Simulation summary

orthorhombic Cl (Cmce, #64) / vdW-DF-cx (remark: without LO-TO splitting) / top optical phonon 437 cm⁻¹ [experimental value: highest zone-centre phonon = 539 cm⁻¹ (Raman spectroscopy)]
orthorhombic TiNi₃ (Pmmn, #59) / PET-OMat-S (machine-learned potential) / bulk modulus 190 GPa
monoclinic AgBSe₂ (C2/c, #15) / r²SCAN+D4 / calculated band gap 1.20 eV
monoclinic BiS₂ (C2/c, #15) / SevenNet-l3i5 (machine-learned potential) / volume 25.6 Å³ per atom
trigonal HfVMo₂N₄ (P3m1, #156), (0001)-plane biaxial strain: -1% / SevenNet-0 (machine-learned potential) / energy relative to the unstrained cell 3.210 meV/atom / mean in-plane stress, positive in tension -4.873 GPa
monoclinic Pt₇Li₃ (C2/m, #12) / LDA / density of states within about 0.2 eV of the Fermi level 0.627 states/eV per atom
orthorhombic Fe₂PtPd (Pmmm, #47) / LDA (remark: doubtful: it includes the strain energy of another functional's geometry) / energy of formation -0.07 eV per atom
tetragonal ordered In₀.₆Ga₀.₄N (I4̄m2, #119) / r2SCAN / mean electron mass 0.06 electron masses
Sr2LaTaO6 (R-3) / SevenNet-l3i5 (machine-learned potential) / bulk modulus 116 GPa
Rb3TaSeTe3 (R3m) / HSE06 / calculated band gap 2.15 eV
tetragonal VCu₂Ge (I4/mmm, #139) / PBEsol+DMFT / largest lasting moment of a d shell in the paramagnet 1.077 μB / largest instantaneous moment of a d shell 2.184 μB / mass enhancement of the quasiparticles 1.917
cubic Mg₄Ir₈Al₃Si (Pm3̄m, #221) / PBEsol / lowest optical phonon at the zone centre (negative if imaginary) 110.4 cm⁻¹
Ti5Mo4Fe (P4/mmm) / SevenNet-l3i5 (machine-learned potential) / volume 15.3 Å³ per atom
triclinic BaNa₂GeSSe₃ (P1, #1) / PET-OMAD-S (machine-learned potential) / bulk modulus 28 GPa
tetragonal Nb₄Al₃ (I4/mmm, #139), (001)-plane biaxial strain: -1.5% / r2SCAN / lattice constant a 3.379 Å / lattice constant c 20.91 Å / density 6.295 g/cm³ / mean distance to the nearest neighbour 2.776 Å / shortest distance from Nb to its first shell of neighbours 2.743 Å / longest distance from Nb to its first shell of neighbours 3.379 Å
tetragonal SrMg₂Hg₂ (I4/mmm, #139) / HISS / density of states within about 0.2 eV of the Fermi level 0.481 states/eV per atom
TiTa5Ge3 (R3) / PET-OMat-S (machine-learned potential) / volume 18.2 Å³ per atom
trigonal ZrSn₂S₆ (P3̄m1, #164) / r²SCAN+D3(BJ) / energy of formation -1.01 eV per atom
low-temperature orthorhombic La₂NiO₄ / r2SCAN / energy of formation -3.01 eV per atom
tetragonal Ti₂Zr₂O (P4/mmm, #123), under biaxial strain of +1.6% in the (110) plane, other dimensions fixed / PBEsol / density of states within about 0.2 eV of the Fermi level 1.103 states/eV per atom / energy relative to the unstrained cell 8.026 meV/atom / mean in-plane stress, positive in tension 5.087 GPa
monoclinic C₂₀H₂₈Br₂O₄ (P2₁/c, #14) / r²SCAN+D3(BJ) / energy of formation -0.26 eV per atom
tetragonal Au₄MnTe₄ (I4̄2m, #121) / HSE06 / net moment 0.45 μB per atom
orthorhombic Cu₂AlBS₄ (Aem2, #39) / PBEsol / energy of formation -0.58 eV per atom
orthorhombic BaSr₃Ti₄O₁₂ (Amm2, #38), lattice fixed to that of BaSr₃Zr₄O₁₂ / SG4 / mean electron mass 0.73 electron masses